DFT results

| compound | space group | case | theory | remark | result | experiment |
|---|---|---|---|---|---|---|
| dehydroxylated pyrophyllite (Al2Si4O11) | - | vanadium-for-Si substitution | the study of a defect (r2SCAN+rVV10, against HSE06's band edges) | - | ΔH_f of the defect at E_F = E_VBM + E_g/2 in its most favorable growth limit 1.02 eV | - |
| paraguanajuatite (bismuth triselenide) | - | - | the single-layer tool (HSE06, on r2SCAN+rVV10's structure) | - | free-standing single-layer band gap calculated with the HSE06 hybrid functional 1.44 eV | - |
| luzonite-type Ga0.75Al0.25As | - | - | r2SCAN's harmonic phonons, and in part a learned potential's expansion of a structure that it relaxed and DFT didn't | - | ΔE_g(ZPR) with r²SCAN phonons -73 meV; vibrational correction to the static bandgap at 300 K from r2SCAN lattice dynamics -153 meV; band gap temperature coefficient near 300 K (r2SCAN phonons) -0.405 meV/K | - |
| La2Pt6Al (0001) surface | P-3m1 | - | r2SCAN | on (0001), next to La and Pt | H2S dissociated-state energy with the fragments next to each other (r2SCAN meta-GGA) -0.65 eV | - |
| orthorhombic BiSbSe3 | Pnma | - | a fit to the RPA's screening (on r2SCAN's bands) | - | inverse screening length μ 1.19 Å⁻¹ | - |
| Nb5P4 | I4/m | - | r2SCAN | - | computed band gap 0.00 eV | - |
| ZrPdCu | I4mm | - | r2SCAN+rVV10 | - | volume per atom 16.1 Å³/atom | - |
| orthorhombic bismuth(III) fluoride | - | - | r2SCAN | - | computed band gap 5.32 eV | - |
| InAsSe | Pnma | - | r2SCAN+rVV10, with faces that a learned potential relaxed and DFT didn't | - | E_f (5 nm NP, from slabs relaxed by MLIP, not DFT) -0.298 eV/atom | - |
| ZrGaGe (0 0 1) surface | I41/amd | - | r2SCAN | - | surface energy 1.10 J m-2 | - |
| V6O11 | P-1 | - | r2SCAN+U+rVV10 | - | modulus of rigidity (G) 98 GPa; Young modulus 254 GPa | - |
| CuGeAsS | Pmn21 | - | the study of doping limits (r2SCAN+rVV10, against HSE06's band edges) | - | p-type doping limit above the VBM -0.97 eV; depth of the n-type pinning level below the bottom of the conduction band 0.03 eV | - |
| ZrGa3 | I4/mmm | - | r2SCAN | - | volume per atom 17.2 Å³/atom | volume 17.21 Å³/atom (diffraction) |
| Pt2AlTe6 | P-31m | - | r2SCAN+D4 | - | crystal density 8.20 g/cc; energy above the convex hull of competing phases 36 meV/atom; DOS at the Fermi level 0.46 per eV per atom | - |
| Nb4Pt | C2/m | - | r2SCAN | - | crystal density 10.92 g/cc; energy above the convex hull of competing phases 127 meV/atom; cohesion energy 6.52 eV/atom; DOS at the Fermi level 0.76 per eV per atom | - |
| ZrPt | Cmcm | - | r2SCAN+rVV10 | - | K_0 183 GPa | - |